Computed values

anhydrite (CaO₄S) [Cmcm], (100) surface, 10.5 Å film / DFT-PBEsol / ionization potential (IP) 7.45 eV
AlCu₂GaO₄ [P-3m1], Zn_Al center, under -1.2% of biaxial strain in the (0001) plane, 1 in 4 / DFT-PBEsol / substitution energy E_sub 5.06 eV
zinc-blende CdO, (110) surface, 10.9 Å film / r²SCAN+D4 / calculated energy band gap 0.68 eV; vs experimental value: bulk CdO (Fm-3m): optical gap = 2.3 eV
CGeSi₂ [Cm] / DFT-PBEsol / density of electronic states g(E) within roughly 0.4 eV on either side of the Fermi level 0.129 states/eV per atom
InO₄ScZn [R3m], (11-20) surface, 8.5 Å film / DFT-PBEsol / calculated minimum direct energy gap 1.867 eV
Ge₃Li₄O₁₀Si [P1] / LAK (remark: doubtful: it includes the strain energy of another functional's geometry) / mixing energy relative to Li₂Si₂O₅ and Li₂Ge₂O₅ in the Ccc2 structure 4.228 meV per atom
NaO₄Pd₃ [Pm-3n], Hf_Na center, 1 in 4 / DFT-PBE / substitution energy E_sub -5.98 eV
c-BN, (110) surface, 15.3 Å film / DFT (LDA) / ionization potential (IP) 6.94 eV
GeO₄Sn [Cmmm] / rigid-ion Morse (force field) / average volume per atom 10.6 Å^3/atom
Cd4Mg2Zn2Se3Te5 [Pm] / DFT-PBEsol / me* 0.08 m0
Os [P6₃/mmc] / DFT-PBE / a 2.754 Å / cell parameter along the c axis 4.348 Å; vs experimental value: a = 2.734, c = 4.32 Å (powder X-ray diffraction)
wurtzite ZnO [P63mc], (10-10) surface, 8.5 Å film / HSE06@PBE / CBM depth below vacuum 4.72 eV; vs experimental value: electron affinity = 4.6 eV ((10-10) face)
AsNbPTa [P3m1] / MACE-MPA-0 (machine-learned potential) / min. optical phonon freq. at Γ (imag. as negative) 117.3 cm^-1
Ge₃Si [P3m1], (11-20) surface, 7.9 Å film, hydrogen-capped / DFT-HSE06 / ionization potential (IP) 5.11 eV
beta-Ga₂O₃ [C2/m], (100) surface, 11.9 Å film / DFT-PBEsol / CBM depth below vacuum 4.87 eV; vs experimental value: electron affinity = 4 eV (single crystal, (100) face, photoemission spectroscopy)
F₆Li₂Mn [P4₂/mnm], neutral V_Li center, 36-atom cell / TPSS / total magnetic moment per cell 11 Bohr magnetons / largest single-site spin moment (m_max) 2.593 Bohr magnetons
Mg₂Te₅Zn₃ [Imm2], (100) surface, 8.8 Å film / DFT-PBEsol / E_surf 0.33 J/m^2
MoO₂S₂W [P-6m2], Sb_Mo center, under -1% of biaxial strain in the (0001) plane (on the ordered crystal's own axes), 1 in 4 / DFT (LDA) (remark: doubtful: it includes the strain energy of another functional's geometry) / substitution energy E_sub 4.80 eV
ScCuSi, (10-10) film, about 11 Å thick (on the ordered crystal's own axes), with Cd for the outermost Sc / DFT-PBEsol / density of electronic states g(E) within roughly 0.2 eV on either side of the Fermi level 0.509 states/eV per atom
PtSTe [P3m1], Sb_S center, 16.7% Sb / PBE+D3(BJ) / density of electronic states g(E) within roughly 0.4 eV on either side of the Fermi level 0.285 states/eV per atom
Al₃Ga₂InN₆ [Cm], neutral V_Al center (site 1 of 3), 36-atom cell, from the pure elements / DFT-PBE / defect formation enthalpy ΔHf 9.03 eV
hcp Y [P6₃/mmc], (10-10) surface, 15.6 Å film / DFT-r2SCAN / vacuum work function 3.42 eV; vs experimental value: Y (P63/mmc): work function = 3.1 eV (photoelectric measurement)
CsKSe [F-43m], (110) surface, 14.2 Å film / WC / ionization potential (IP) 3.21 eV
Sb₄Se₃Te₃ [C2/m] / DFT-PBEsol / average volume per atom 29.4 Å^3/atom